Na2V2O3S3 [R3] (on the lattice of Na2Ta2O3S3) was studied in DFT-PBE, where its mean density of states in a window of roughly ±0.2 eV centred on EF equals 0.545 states/eV per atom, its spin polarisation in the vicinity of the Fermi level equals 52.72 % and its maximum site-projected spin moment equals 1.161 Bohr magnetons.

Within PET-OMAD-S+D3(BJ) (machine-learned potential), ilmenite CdSnO3 [R-3] (+0.8% uniaxial strain along [0001]) is found to have a volume per atom of 12.8 Å³ per atom.

Within DFT-PBE, tetragonal barium titanate [P4mm] (-2% [001] uniaxial strain) is found to have an E_strain of 1.155 meV per atom and a uniaxial stress (tension positive) of -1.245 GPa.

Within DFT-PBEsol, BaTi2SnO6 [Fm-3m] is found to have an E_f of -2.76 eV per atom.

Pt8Ge3Si [P-6m2] was studied in LAK (remark: doubtful: it includes the strain energy of another functional's geometry), where its E_f equals -0.26 eV per atom.

LuYNi4Si4 [C2/m] (biaxially strained by -0.75% in the (001) plane) was studied in DFT-PBEsol, where its volume per atom equals 14.2 Å³ per atom.

Within DFT-PBE, a 2D sheet of W3S4Se2 (remark: doubtful) is found to have a conduction-band effective mass of 0.34 m0.

ordered In0.5Ga0.5P [P-4m2] was studied in DFT (r2SCAN), where its calculated smallest direct gap equals 1.436 eV. In experiments on In0.5Ga0.5P (alloy, F-43m), the band gap is 1.9 eV (295 K).